First-principles data

Al5N3PAs (R3m, no. 160), at 5 GPa; r2SCAN; volume strain ε_V: -3.848 %
Mo3HfS6Te2 (P3m1, no. 156); LDA (VWN); D(E) averaged from about 0.4 eV below to about 0.4 eV above E_F: 0.182 states/eV per atom
Mg3Hg3S4Se2 (P3m1); PET-OMAD-S (machine-learned potential) (remark: without LO-TO splitting); highest optical phonon frequency at Γ: 347 1/cm
YTaO4 (Cmc21); optPBE-vdW; E_form: -3.4 eV atom⁻¹; vs experiment: YTaO4 (M' monoclinic, P2/c): formation enthalpy -2067 kJ/mol, or -3.571 eV/atom (powder, 298 K, oxide melt solution calorimetry with literature oxide enthalpies)
Mo2CdMgO8 (P2, no. 3); PBEsol; theoretical minimum direct band gap: 2.409 eV
Kr (Fm-3m, no. 225); DD-RSH-CAM; theoretical band gap: 12.5 eV; vs experiment: Kr (solid, Fm-3m): band gap 11.7 eV (20 K, optical absorption)
Cu3VO4 (P-3m1); r²SCAN+D3(BJ); density: 5.293 g cm⁻³; mean nearest-neighbor separation: 1.797 Å; unit cell dimension a: 6.519 Å; cell length c: 5.210 Å; ⟨d_NN⟩ (V site, 4-fold coordination): 1.735 Å
Mo2WSe6 (P-6m2, no. 187); PBEsol+DMFT; largest screened d-shell local moment in the paramagnetic phase: 0.000 Bohr magnetons; largest instantaneous d-shell magnetic moment: 1.758 Bohr magnetons
Co2WNb2Ti (I4mm, no. 107), ε_biax = +1.5% in the (001) plane; r2SCAN; D(E) averaged from about 0.4 eV below to about 0.4 eV above E_F: 1.058 states/eV per atom; E_strain: 8.097 meV per atom; average of the two in-plane principal stresses (tension taken as positive): 5.779 GPa
C12Cl8AuN5O3 (C2, no. 5); rVV10; minimum optical phonon frequency ω_min at the Γ point (imaginary modes negative): 18.39 1/cm
ScCd2LiTe4 (I-42m, no. 121); PET-OMAD-S (machine-learned potential); E_form: -0.7 eV atom⁻¹
C5H3I2N (Fmm2, no. 42); rVV10; V/N: 16 Å3/atom; vs experiment: volume 16.30 Å³/atom (148 K, diffraction)
ε-Bi2O3 (Pccn), -1.2% biaxial strain in the (001) plane; PBEsol; theoretical minimum direct band gap: 2.082 eV; vs experiment: unstrained Bi2O3 (β, tetragonal, P-421c): band gap 2.58 eV
RhCo3Ni2Al6 (I4/mmm); r2SCAN (remark: doubtful; without LO-TO splitting); highest optical phonon frequency at Γ: 395 1/cm
Cs3SF (Pm-3m, no. 221), with the lattice vectors of Rb3SF; GW (G0W0 from r²SCAN); theoretical minimum direct band gap: 4.413 eV
Ca5Mg (C2/m); LDA (remark: doubtful: it includes the strain energy of another functional's geometry); E_form: 0.0 eV atom⁻¹
TiZrHfCo6Si6 (Fmm2, no. 42); r²SCAN+rVV10 (remark: doubtful: it includes the strain energy of another functional's geometry); E_form: -0.7 eV atom⁻¹
VNi7 (Fm-3m); PBEsol+DMFT; largest screened d-shell local moment in the paramagnetic phase: 0.334 Bohr magnetons; largest instantaneous d-shell magnetic moment: 1.927 Bohr magnetons; quasiparticle mass enhancement 1/Z: 1.815
AlCo4Nb (F-43m, no. 216); MS-PBEl; D(E) averaged from about 0.2 eV below to about 0.2 eV above E_F: 1.118 states/eV per atom
Co6WTa (Pmm2, no. 25), ε_biax = +2% in the (001) plane; PBEsol; D(E) averaged from about 0.2 eV below to about 0.2 eV above E_F: 0.931 states/eV per atom; spin polarization around the Fermi energy: -4.85 %; largest local magnetic moment (spin contribution): 0.711 Bohr magnetons; E_strain: 13.16 meV per atom; average of the two in-plane principal stresses (tension taken as positive): 9.070 GPa
FeCo2Ir2ZnGa2 (Imma); r2SCAN; density: 12.43 g cm⁻³; mean nearest-neighbor separation: 2.508 Å; unit cell dimension a: 5.863 Å; b-axis length: 11.75 Å; cell length c: 5.916 Å
In2La2ZnMg (Cmme, no. 67); LDA (remark: doubtful: it includes the strain energy of another functional's geometry); E_form: -0.3 eV atom⁻¹
ZrNb2Ba3O9 (P-3m1, no. 164); vdW-DF-cx; D(E) averaged from about 0.4 eV below to about 0.4 eV above E_F: 0.234 states/eV per atom
W3S2Se2Te2 (P3m1, no. 156), at 1 GPa; rev-vdW-DF2; hole eff. mass (directional harmonic avg.): 1.009 m₀